According to DFT (PBEsol), monoclinic LiSeAsS (Cm) ((100) plane strained biaxially by +1%, remaining dimensions unchanged) has a hole eff. mass (directional harmonic avg.) of 0.233 m_e and an optical transition energy (median) of 1.168 eV. According to DFT (PBEsol), orthorhombic calcium scandate (CaSc2O4) (Pnma) (uniaxially strained by +3% along [010]) has a hole eff. mass (directional harmonic avg.) of 1.765 m_e, an E_strain of 9.036 meV per atom and a uniaxial tensile stress (negative in compression) of 8.340 GPa. At the r2SCAN+D3(BJ) level, monoclinic C8H6S2 (P21/c) (remark: doubtful) shows a hole eff. mass (directional harmonic avg.) of 4.020 m_e. At the r2SCAN meta-GGA level, monoclinic Ag2YGaGeO6 (C2) shows a hole eff. mass (directional harmonic avg.) of 1.694 m_e. At the r2SCAN+rVV10 level, triclinic C6H8Te4 (P1) (at 4 GPa) shows a hole eff. mass (directional harmonic avg.) of 0.875 m_e. According to DFT (PBEsol), monoclinic ordered YTa0.5Nb0.5N2O (Pm) has a hole eff. mass (directional harmonic avg.) of 0.909 m_e. At the DFT (PBEsol) level, Pb3Zn3Se5Te (P3m1) shows a hole eff. mass (directional harmonic avg.) of 0.327 m_e. According to LAK, tetragonal AgAlSiTe4 (I-4) (uniaxially strained by +2.4% along [001]) (remark: doubtful) has a hole eff. mass (directional harmonic avg.) of 0.388 m_e. According to PBEsol+D3(BJ), triclinic C10H6Cl2N2S2 (P-1) (at 1 GPa) (remark: doubtful) has a hole eff. mass (directional harmonic avg.) of 6.609 m_e. According to r2SCAN meta-GGA, triclinic NaSeO4 (P-1) (remark: doubtful) has a hole eff. mass (directional harmonic avg.) of 7.496 m_e. According to r2SCAN meta-GGA, trigonal FrCu3S2 (P-3m1) has a hole eff. mass (directional harmonic avg.) of 0.712 m_e, a G_VRH of 8.27 GPa, a polycrystalline Young's modulus (Hill) of 22.15 GPa, an elastic stiffness constant C11 of 40.47 GPa and an elastic stiffness constant C12 of 18.00 GPa. According to DFT (PBEsol), monoclinic ordered Mg0.5Zn0.5SnP2O8 (C2/m) (ε_biax = -1.5% in the (001) plane) has a hole eff. mass (directional harmonic avg.) of 1.865 m_e, an E_strain of 5.085 meV per atom and a half-trace of the in-plane stress tensor (compression negative) of -4.378 GPa. According to DFT (PBEsol), KCO2H (Cmcm) (+1% biaxial strain in the (100) plane) has a hole eff. mass (directional harmonic avg.) of 2.216 m_e, an optical transition energy (median) of 11.83 eV, an E_strain of 0.088 meV per atom and a half-trace of the in-plane stress tensor (compression negative) of 0.325 GPa. According to DFT (PBEsol), orthorhombic ScHfNO2 (I212121) (ε_biax = +1% in the (001) plane) has a hole eff. mass (directional harmonic avg.) of 0.953 m_e, an E_strain of 2.934 meV per atom and a half-trace of the in-plane stress tensor (compression negative) of 4.104 GPa. At the r2SCAN meta-GGA level, orthorhombic ordered Sn0.75Ge0.25O2 (Pmmm) (ε_biax = -0.5% in the (010) plane) shows a hole eff. mass (directional harmonic avg.) of 1.550 m_e, an E_strain of 1.170 meV per atom and a half-trace of the in-plane stress tensor (compression negative) of -2.785 GPa. At the HSEsol level, trigonal Fr3HBr2 (P-3m1) (remark: doubtful) shows a hole eff. mass (directional harmonic avg.) of 5.739 m_e. At the r2SCAN+D3(BJ) level, monoclinic titanium trisulfide (TiS3) (P21/m) (applied [010]–[001] shear of +4.5%) (remark: doubtful) shows a hole eff. mass (directional harmonic avg.) of 0.692 m_e. As measured, unstrained TiS3 (P21/m) has a hole mass of 0.95 m_e (along b, nano-ARPES). At the GLLB-SC level, hexagonal Mg2ZnBN3 (P63/mmc) (ε_biax = -1.5% in the (0001) plane) shows a hole eff. mass (directional harmonic avg.) of 0.491 m_e. At the r2SCAN meta-GGA level, rhombohedral Rb2K2CdBi2 (R-3m) (ε_biax = +1% in the (10-10) plane) (remark: doubtful) shows a hole eff. mass (directional harmonic avg.) of 1.313 m_e. According to r2SCAN+D3(BJ), I2Br (C2) (+1% uniaxial strain along [100]) (remark: doubtful) has a hole eff. mass (directional harmonic avg.) of 0.970 m_e. At the DFT-LDA level, rhombohedral BaSrScSbO6 (R3) (remark: doubtful) shows a hole eff. mass (directional harmonic avg.) of 1.437 m_e. At the HSE06 hybrid DFT level, Cs2CaZn2S4 (C2/m) (-1% uniaxial strain along [010]) (remark: doubtful) shows a hole eff. mass (directional harmonic avg.) of 0.827 m_e. According to r2SCAN meta-GGA, Pb4CdTe5 (P-6m2) (remark: doubtful: the gap is so narrow that the bands may be inverted) has a hole eff. mass (directional harmonic avg.) of 0.200 m_e. According to r2SCAN meta-GGA, monoclinic NaAlCr2O8 (C2/m) (remark: doubtful) has a hole eff. mass (directional harmonic avg.) of 1.913 m_e. According to r2SCAN+D3(BJ), rhombohedral SiBiTe3 (R-3) has a hole eff. mass (directional harmonic avg.) of 0.607 m_e. According to SCAN, trigonal W3Se2Te4 (P3m1) (uniaxially strained by -0.8% along [1-100]) has a hole eff. mass (directional harmonic avg.) of 0.610 m_e. According to r2SCAN+D3(BJ)-ATM, triclinic C12H12N2Te2 (P-1) has a hole eff. mass (directional harmonic avg.) of 1.333 m_e. According to r2SCAN meta-GGA, Ti2Pd2GaSb (Ama2) (at 10 GPa) has a hole eff. mass (directional harmonic avg.) of 0.931 m_e. According to HSE06+D3(BJ), triclinic C12H10Cl2HgN2O4 (P-1) (remark: doubtful) has a hole eff. mass (directional harmonic avg.) of 1.910 m_e. According to DFT (PBEsol), orthorhombic Ag2ZnCl4 (Aem2) (remark: doubtful) has a hole eff. mass (directional harmonic avg.) of 2.603 m_e. At the r2SCAN meta-GGA level, trigonal AgScSe2 (P3m1) shows a hole eff. mass (directional harmonic avg.) of 0.359 m_e, a G_VRH of 17.38 GPa, a polycrystalline Young's modulus (Hill) of 47.78 GPa, an elastic stiffness constant C11 of 94.42 GPa and an elastic stiffness constant C12 of 41.38 GPa. At the DFT (PBEsol) level, tetragonal Ba4AsTe2I (I4/mmm) shows a hole eff. mass (directional harmonic avg.) of 0.437 m_e, a G_VRH of 16.58 GPa, a polycrystalline Young's modulus (Hill) of 41.93 GPa, an elastic stiffness constant C11 of 76.02 GPa and an elastic stiffness constant C12 of 8.17 GPa.